Calculated properties

Within PBEsol, the (001) surface of titanium nitride (TiN) (4.2 Å thick film) is found to have a work function of 2.65 eV. Experimentally, TiN (Fm-3m) has a work function of 4.7 eV.
Within PBE, the neutral Ca vacancy (V_Ca) in cubic calcium fluoride (supercell size: 48 atoms) is found to have a net spin moment of the cell of 1.994 μB and a largest spin moment on one atom of 0.160 μB.
the monoclinic In₄P₃As (010) surface [Cm, #8] (6.3 Å thick film) was studied in HSE06@PBE, where its calculated band gap equals 1.81 eV.
Within PBE, neutral interstitial H (Hᵢ) in monoclinic SiGe [Pm, #6] (supercell size: 32 atoms) is found to have a calculated widest gap near the Fermi level of 0.296 eV and a calculated gap between filled and empty levels of 0.000 eV. In the lab, Si0.5Ge0.5 (alloy, amorphous) shows an optical gap of 1.45 eV (film, hydrogenated a-Si,Ge:H, about 50 at.% Ge, glow discharge, Tauc plot).
An ultrathin sheet of Si₅GeP₆ was studied in PBE, where its mean distance to the nearest neighbour equals 2.286 Å, its height between the outermost atoms equals 4.812 Å, its lattice constant a equals 3.550 Å, its lattice constant b equals 20.66 Å, its mean distance from Ge to its 4 nearest neighbours equals 2.364 Å and its mean distance from Si to its 4 nearest neighbours equals 2.308 Å.
Within LDA, the monoclinic Be₃ZnSTeSe₂ (010) surface [Cm, #8] (3.8 Å thick film) is found to have an electron affinity of 3.75 eV.
The (110) surface of gallium phosphide (GaP) (15.4 Å thick film) was studied in r2SCAN, where its ionization potential equals 5.58 eV. Measurements on the (110) surface of GaP (F-43m) find an ionisation energy of 6.01 eV ((110) face).
Within r2SCAN, a sheet of MoTe4Br [P-1] (1 layer) is found to have a calculated smallest direct gap of 1.339 eV.
The neutral As vacancy (V_As) (next to 4 In) in trigonal InGaAs₂ [P3m1, #156] (32-site supercell, all Δμ = 0 relative to the elemental phases) was studied in LDA (remark: doubtful: it includes the strain energy of another functional's geometry), where its defect formation energy equals 2.44 eV.
An ultrathin sheet of rhombohedral ScSbSe₂Te [R3m, #160] (2 layers thick) was studied in PBE+D3(BJ), where its mean distance to the nearest neighbour equals 2.803 Å, its height between the outermost atoms equals 16.39 Å and its mean spacing of the layers equals 9.623 Å.
A (010) slab of Hg₂ZnTe₃ (parent-cubic {110} orientation, thickness of about 13 Å, with replacement of the outermost tellurium by selenium) was studied in HSE06@PBE, where its calculated band gap equals 1.13 eV.
monoclinic SnGeSi₈C₁₀ [Pm, #6] was studied in PBE0 (remark: doubtful: it includes the strain energy of another functional's geometry), where its energy of mixing from SnSi4C5 and GeSi4C5 in the R3m structure equals 0.214 meV/atom.
Within HSE06@PBE, a sheet of 3R-WS2 [R3m] (2 layers) is found to have a calculated band gap of 1.99 eV. When WS2 (R3m) is measured, the optical gap is 2.02 eV (film, 1 layer, photoluminescence band centre).
Within LDA, neutral interstitial O (Oᵢ) in hexagonal ZrTaB₄ [P6/mmm, #191] (supercell size: 24 atoms) is found to have a density of states within about 0.4 eV of the Fermi level of 0.210 states/eV per atom.
Within HSEsol, the trigonal HgCdSe₂ (112̄0) surface [P3m1, #156] (4.4 Å thick film) is found to have a calculated smallest direct gap of 2.513 eV.
Within MACE-MPA-0 (machine-learned potential), the delta′-LiAl₃ (111) surface (11.6 Å thick film) is found to have a surface energy of 0.62 J/m².